Sb4AlNAs4 in I-4, +1% uniaxial strain along [110] / DFT-r2SCAN (remark: without LO-TO splitting) / top zone-centre optical mode: 391 cm⁻¹
WMo2 in Fd-3m / SevenNet-l3i5 (machine-learned potential) (remark: without LO-TO splitting) / top zone-centre optical mode: 310 cm⁻¹
GaZn$_{2}$YMg in I$\bar{4}$m2 / DFT-PBEsol / density of states within about 0.2 eV of the Fermi energy: 0.459 states/eV per atom
InZnHf$_{2}$ in P4/mmm / DFT (LDA) / density of states within about 0.4 eV of the Fermi energy: 0.807 states/eV per atom
α-AuTi, under uniaxial strain of +0.8% in the [001] direction / r2SCAN+SOC / cell volume per atom: 16.8 Å³ per atom; vs experimental value: unstrained AuTi (Pm-3m): volume 17.23 Å³/atom (diffraction)
B19 VPt in Pmma / TM (remark: doubtful: the average over energy may be far from the value at the Fermi level itself, and can even change the other way) / density of states within about 0.2 eV of the Fermi energy: 0.980 states/eV per atom
FeCu$_{2}$Cl$_{4}$ in I$\bar{4}$2m / PBEsol+SOC / magnetic moment per atom: 0.00 μB/atom
Si$_{6}$CSn$_{5}$ in C2 / HISS+SOC / cell volume per atom: 22.9 Å³ per atom